Simulation summary

Task: estimate the DFT (PBEsol) result for the hafnium silicate (010) surface in Cmmm, no. 65 (13.1 Å thick film).
Answer: electron affinity χ 5.49 eV

Task: estimate the DFT (PBEsol) result for Sn3CdSeTe3 in Pmmm, no. 47.
Answer: cell volume per atom 28.7 Å^3/atom

Q: What does DFT (PBE) give for rutile vanadium dioxide in P4_2/mnm, no. 136?
A: The a-axis lattice constant is 4.589 angstrom, the lattice constant c is 2.843 angstrom, the density is 4.602 g/cm3, the average nearest-neighbour interatomic distance is 1.925 angstrom and the shortest interatomic contact is 1.925 angstrom.
Measurements on it find a = 4.556, c = 2.86 Å (cell with a = b) and a density of 4.65 g/cm³ (tetragonal, theoretical density).

Task: estimate the PET-MAD-S 1.6 (machine-learned potential) result for IrCuAl2 in P4/mmm, no. 123 (remark: without LO-TO splitting).
Answer: highest optical phonon frequency at Γ 381 cm-1

Task: estimate the DFT (PBEsol) result for L10 FeNi (remark: doubtful).
Answer: density of states within about 0.4 eV of the Fermi energy 0.743 states/eV per atom

Q: What does DFT (PBEsol) give for the In3PAs2 (100) surface in I-4m2, no. 119 (4.3 Å thick film)?
A: The calculated bandgap is 1.47 eV.
Experiment gives bulk In3PAs2 (alloy, F-43m) a band gap of 0.7 eV (0 K, transmission edge and photoluminescence).

Task: estimate the r2SCAN meta-GGA result for gray arsenic in R-3m, no. 166.
Answer: density of states within about 0.4 eV of the Fermi energy 0.112 states/eV per atom

Task: estimate the AM05 result for the thallium metavanadate (010) surface in Pbcm, no. 57 (5.5 Å thick film).
Answer: electron affinity χ 3.76 eV

Q: What does r2SCAN meta-GGA give for the BaPtSi3 (100) surface in I4mm, no. 107 (4.4 Å thick film) (remark: doubtful)?
A: The density of states within about 0.2 eV of the Fermi energy is 0.508 states/eV per atom.

Q: What does DFT (PBE) give for nitrogen incorporated on the oxygen sublattice (site 1 of 5) in triclinic magnesium pyroborate (10% N substitution)?
A: The a-axis lattice constant is 3.183 angstrom, the b is 6.269 angstrom, the lattice constant c is 9.268 angstrom, the mean dopant–nearest-neighbour distance is 1.416 angstrom and the volume change per atom is 1.552 %.

Q: What does HSE06 hybrid DFT give for WMoO6 in P4mm, no. 99?
A: The calculated width of the largest electronic gap close to EF is 1.216 eV and the calculated energy gap between occupied and unoccupied states is 1.216 eV.

Task: estimate the DFT (PBE) result for AlBAs2 in P-4m2, no. 115.
Answer: bulk modulus 89 GPa

Task: estimate the DFT (PBEsol) result for O substituting for N (site 2 of 2) in δ-MoN in P63mc (12.5% O).
Answer: a-axis lattice constant 5.668 angstrom, lattice constant c 5.667 angstrom, average nearest-neighbor distance at the 6-coordinate dopant site 2.216 angstrom and volume change per atom 0.343 %

Q: What does DFT (PBEsol) give for the Al3As2Sb (100) surface in Imm2, no. 44 (4.1 Å thick film)?
A: The calculated bandgap is 1.70 eV.

Task: estimate the DFT (PBE) result for magnesium metasilicate in C2/m, no. 12.
Answer: cell volume per atom 10.3 Å^3/atom
In experiments on MgSiO3 (Pbca), the volume is 10.39 Å³/atom (diffraction).

Q: What does r2SCAN meta-GGA give for the ScAlN2 (110) surface in P4/mmm, no. 123 (10.7 Å thick film)?
A: The average nearest-neighbour interatomic distance is 2.079 angstrom, the slab thickness d between the centres of the outermost atoms is 8.717 angstrom and the shortest interatomic contact is 1.972 angstrom.

Task: estimate the PW91 result for the M'-yttrium tantalate (010) surface (16.3 Å thick film).
Answer: valence band maximum below the vacuum level 7.67 eV

Task: estimate the PBE+D3(BJ) result for Sn2AsP in P4/mmm, no. 123.
Answer: polycrystalline shear wave velocity 2.566 km s⁻¹ and Debye temperature ΘD from the average sound velocity 300.1 K

Q: What does PBE0@PBE give for the (110) surface of thortveitite-type In2Ge2O7 in C2/m (10.5 Å film)?
A: The calculated Eg^dir is 4.328 eV.
As measured, bulk In2Ge2O7 (C2/m) has a band gap of 4.43 eV.

Task: estimate the DFT (PBE) result for a neutral O vacancy (next to 2 Ge and 1 Sn) in SnGe2SiO8 in Cmm2 (24-atom cell).
Answer: mean outward relaxation of the nearest neighbours around the defect -0.087 angstrom and displacement d_max of the most displaced host atom 0.285 angstrom

Task: estimate the WC result for In5PAs4 in Cm, no. 8 (remark: doubtful: it includes the strain energy of another functional's geometry).
Answer: heat of formation -0.20 eV/atom

Q: What does DFT (PBEsol) give for the scandium oxide (11-20) surface in R3m, no. 160 (8.5 Å thick film)?
A: The calculated Eg^dir is 3.839 eV.
Measurements on bulk Sc2O3 (cubic, Ia-3) find a band gap of 6.0 eV.

Task: estimate the PET-OMat-S (machine-learned potential) result for antimony incorporated on the arsenic sublattice (site 5 of 6) in Ga5Al2PAs6 in Cm, no. 8 (1-in-18 replacement).
Answer: substitution energy E_sub 0.61 eV

Task: estimate the DFT (PBEsol) result for SnSi7 in Cm.
Answer: maximum phonon frequency at Γ (simulation cell) 486.4 cm-1 and mixing energy relative to Si and Sn in the P63/mmc structure 74.26 meV per atom